Simulation summary

| compound | space group | case | method | remark | computed lowest direct bandgap [eV] | lab value |
|---|---|---|---|---|---|---|
| Cs2PdF6 | Fm-3m | +1% uniaxial strain along [111] | HSE06@PBE | - | 4.590 | - |
| In4AlN5 | R-3m | - | optB88-vdW | - | 0.436 | - |
| ZrTiO4 | Pmn21 | +2% strain applied along the [100] axis | DFT-PBEsol | - | 3.188 | unstrained ZrTiO4 (alloy, Pbcn): band gap = 3.65 eV (diffuse reflectance at room temperature) |
| In4GaAlN6 | P3m1 | - | DFT-PBE | - | 0.373 | - |
| AlTaO4 | Cmmm | - | DFT (LDA) | - | 1.780 | - |
| Mg2Cd2Se3Te | P3m1 | - | HSE06@PBE | - | 1.754 | - |
| cubic BaTiO3 | Pm-3m | biaxially strained by -4.5% in the (001) plane, cell otherwise fixed | DFT-PBE | - | 1.853 | unstrained BaTiO3 (Pm-3m): band gap = 3.41 eV (thermal gap from high-temperature equilibrium conductivity (above 600 C), conductivity minimum vs PO2) |
| WMoO6 | P21 | - | HSE06@PBE | - | 3.063 | - |
| SnO2 | P42/nmc | - | DFT-PBEsol | doubtful | 0.995 | SnO2 (P42/mnm): band gap = 3.5 eV (approximate) |
| CsO3Cl | R3m | +0.75% (11-20) biaxial strain | PBE0@PBE | - | 7.857 | - |
| SnSiO4 | P21 | -0.75% strain applied along the [001] axis | HSE06@PBE | - | 4.999 | - |
| Ba2SbVO6 | Amm2 | - | DFT-PBE | - | 2.951 | - |
| SnGeSi2O8 | Immm | - | GW (G₀W₀@PBE) | - | 4.729 | - |
| Ba2ZrTiO6 | Pmm2 | at 9 GPa | DFT-HSE06 | - | 4.054 | - |
| PbFCl-type BaFBr | - | - | HSE06@PBE | - | 6.067 | optical gap = 7.6 eV (excitation spectrum threshold) |
| tetragonal NaNbO3 | P4/mbm | - | HSE06@PBE | - | 3.933 | NaNbO3 (Pbcm): smallest direct gap = 4.45 eV (295 K, spectroscopic ellipsometry) |
| Cs2FI | R-3m | - | HSE06@PBE | - | 4.503 | - |
| Ba2AgSb | Fm-3m | +1% (110) biaxial strain | HSE06@PBE | - | 0.947 | - |
| Hf4ZrS2Se8 | P3m1 | - | r2SCAN+D3(BJ) | - | 1.336 | - |
| ZrO2 | P42/nmc | +1.2% biaxial strain in the (001) plane | HSE06@PBE | - | 5.963 | ZrO2 (tetragonal, P42/nmc): smallest direct gap = 5.87 eV (film, nanostructure, 5 nm layers in Al2O3 nanolaminate, Al2O3 absorption subtracted, optical transmission and reflection) |
| fluorite-type PbF2 | - | +2.4% (001) biaxial strain | GW (G₀W₀@PBE) | - | 6.425 | unstrained PbF2 (cubic, Fm-3m): band gap = 5.0 eV |
| Sn3Ge5Se7Te | Pm | [100]–[010] shear strain: +5.4% | rev-vdW-DF2 | - | 0.553 | - |
| trigonal Se | P3221 | +2.4% (11-20) biaxial strain | PBE+D3 | - | 0.420 | unstrained Se (P3221): smallest direct gap = 1.95 eV (at an unstated temperature) |
| HgBiSe2S | - | two-dimensional crystal | DFT-PBEsol | - | 0.851 | - |